Crystal, Symmetry, System, Method, Remark, Result, lab value
La4CoIn, #216, -, DFT (PBE), -, net spin moment 0.0 Bohr magnetons per atom, -
Ga7P4As3, R3, +0.5% biaxial strain in the (0001) plane, GFN1-xTB (tight binding), -, energy difference ΔE with respect to the unstrained lattice 0.453 meV/atom; half-trace of the in-plane stress tensor (compression negative) 0.638 GPa, -
cubic spinel Ge3N4, -, -1% isotropic strain within the (111) plane, DFT-LDA, -, energy difference ΔE with respect to the unstrained lattice 4.539 meV/atom; half-trace of the in-plane stress tensor (compression negative) -6.783 GPa, -
NbWO4, Cmmm, +4.5% shear strain between [001] and [100], DFT (PBE), "doubtful: the average over energy may be far from the value at the Fermi level itself, and can even change the other way", DOS within ~0.2 eV of E_F 0.476 states/eV per atom, -
BaSrZr2O6, #123, "P4/mmm ordering, 33% unlike pairs", CHGNet 0.3.0+D3(BJ) (machine-learned potential), "doubtful: the cells may differ in a second way, such as a distortion that only some of them made, so their differences needn't come from the stated change", relative energy vs. Imm2 ordering 15.29 meV/atom, -
YNiGe, #62, -, DFT (PBE), -, net spin moment 0.0 Bohr magnetons per atom, -
Sc2AlN3, C2/m, -, DFT (PBEsol), -, length of lattice vector a 15.95 Å; lattice parameter b 3.074 Å; unit-cell parameter c 5.355 Å; crystallographic density D_x 4.255 g/cm^3; average nearest-neighbour interatomic distance 2.128 Å; conventional unit cell angle β 109.2 °, -
Ga2CO, #156, "ε_[11-20] = -1.5%, uniaxial", PET-OMat-S (machine-learned potential), -, atomic volume 13 Å^3/atom, -
TiSi3C4, #156, -, DFT (PBEsol), -, directionally averaged hole effective mass (harmonic mean) 0.812 m_0, -
TiSi2O6, C222, -, r2SCAN meta-GGA, -, calculated minimum direct band gap 4.758 eV, -
PtFe2, #164, -, LAK, doubtful: it includes the strain energy of another functional's geometry, E_form -0.1 eV atom⁻¹, -
PbSnO3, #221, under 5 GPa pressure, r2SCAN meta-GGA, -, atomic volume 13 Å^3/atom, PbSnO3 (Fd-3m) at ambient pressure: volume = 15.39 Å³/atom (diffraction)